r2SCAN meta-GGA predicts that tetragonal Li₃NbO₈ (I-42m, no. 121) has an E_f of -1.5 eV per atom.
DFT (PBEsol) gives rhombohedral MoBiF₆ (R-3, no. 148) (remark: doubtful) a direction-averaged hole mass mh (harmonic mean) of 3.280 m_0.
RS-DDH+SOC predicts that rhombohedral IrTeBr (R3m, no. 160) has a computed smallest valence-to-conduction band gap at the same k-point of 1.693 eV.
PBEsol+U gives T-phase bismuth ferrite (+2.4% uniaxial strain along [110], other dimensions held) a maximum spin magnetic moment on a single atom of 3.998 μB. As measured, unstrained BiFeO3 (rhombohedrally distorted perovskite, R3c) has an ordered moment of 4.11 μB (single crystal, for Fe).
vdW-DF-cx gives tetragonal SrY₃Mg₄ (P4/mmm, no. 123) (remark: without LO-TO splitting) a top zone-centre optical mode of 219 cm^-1.
r2SCAN+D3(BJ) gives C2H2N6O4 (P21/c) (at 1.5 GPa) a distance from carbon to the furthest atom in its first coordination sphere of 1.438 Å and a relative change in volume ΔV/V0 of -7.387 %.
MACE-MPA-0 (machine-learned potential) predicts that trigonal Zn₂PbS₃ (P-3m1, no. 164) has a mean atomic volume of 20 A^3/atom.
DFT-LDA gives cubic AgAl (Pm-3m, no. 221) a mean atomic volume of 16 A^3/atom. When AgAl (R-3m) is measured, the volume is 17.18 Å³/atom (diffraction).